CH4N4O2 (Fdd2): theory against experiment

Volume. Calculations give 8.35 Å³/atom with r2SCAN+rVV10. Measurements give 8.92 Å³/atom (diffraction).